Computed values

## orthorhombic Ti2ZnGe3 (Amm2), -2% biaxial strain in the (100) plane
HSE06 results
calculated bandgap: 0.00 eV

## Ni5Tl (Cmmm)
HISS results
remark: doubtful: the cell isn't fully relaxed
calculated bandgap: 0.00 eV

## hexagonal LaYO3 (P-6m2)
PBE0 results
calculated bandgap: 3.91 eV

## rhombohedral Li2NaInCl6 (R3), -1.6% biaxial strain in the (10-10) plane
HSE06 results
calculated bandgap: 5.16 eV

## monoclinic NaLi3Sr2Se4 (Cm)
DD-RSH-CAM results
calculated bandgap: 4.68 eV

## Ag2Cu2TiTe4 (I-42m), +0.75% biaxial strain in the (001) plane
HSE06 results
calculated bandgap: 1.64 eV

## triclinic CdHg5S2Se4 (P1)
CAM-B3LYP results
calculated bandgap: 2.47 eV

## tetragonal Be2SnGeP4 (I-4), -0.5% biaxial strain in the (001) plane
PBEsol+D3 results
calculated bandgap: 0.87 eV

## orthorhombic MgNiTh2N4 (Pmm2), +4.5% shear strain between [001] and [100]
PBEsol results
calculated bandgap: 0.00 eV

## monoclinic HfSn2S4Se2 (Cm), +2.4% biaxial strain in the (001) plane
HSE06+D3(BJ) results
calculated bandgap: 0.99 eV

## tetragonal CaTiNiAs2 (I-4m2)
HSE06 results
remark: doubtful
calculated bandgap: 0.32 eV

## hexagonal TaN (P-62m), +0.8% biaxial strain in the (0001) plane
PBEsol results
calculated bandgap: 0.00 eV
experiment: unstrained TaN (ε, hexagonal, P-62m): band gap = 0 eV (a metal, no gap)

## tetragonal Be2MgCdSe4 (I-4)
HISS results
calculated bandgap: 3.84 eV

## tetragonal Cu2Bi2O2SSe (P4mm)
r2SCAN+D3(BJ) results
calculated bandgap: 0.76 eV
experiment: BiCuOS0.5Se0.5 (alloy, P4/nmm): band gap = 0.89 eV (infrared diffuse reflectance)

## monoclinic Au2HgSiS3Te (Cm)
HSE06 results
calculated bandgap: 1.03 eV

## tetragonal InAl4P5 (I-4)
DD-r2SCANH results
calculated bandgap: 2.64 eV

## chalcopyrite MgSiN2
r²SCAN results
calculated bandgap: 4.04 eV
experiment: MgSiN2 (Pna21): band gap = 5.6 eV (X-ray emission and absorption)

## Mg2Si2PSbAs2 (C2), +3% biaxial strain in the (001) plane
HSE06 results
calculated bandgap: 1.56 eV

## tetragonal InAl2P2As (I-4m2), -3.6% uniaxial strain along [110], other dimensions held
MS2 results
calculated bandgap: 1.50 eV

## monoclinic BeZn5S4Te2 (Cm)
DD-r2SCANH results
calculated bandgap: 2.33 eV

## hexagonal SnCuP (P-62m)
HSE06 results
calculated bandgap: 0.00 eV

## B2 ScAl (Pm-3m)
HSE06 results
calculated bandgap: 0.00 eV

## hexagonal NbIrGa (P-62m)
vdW-DF-C09 results
calculated bandgap: 0.00 eV

## orthorhombic GaAlB2N4 (Amm2), -1.5% biaxial strain in the (001) plane
DD-r2SCANH results
calculated bandgap: 4.96 eV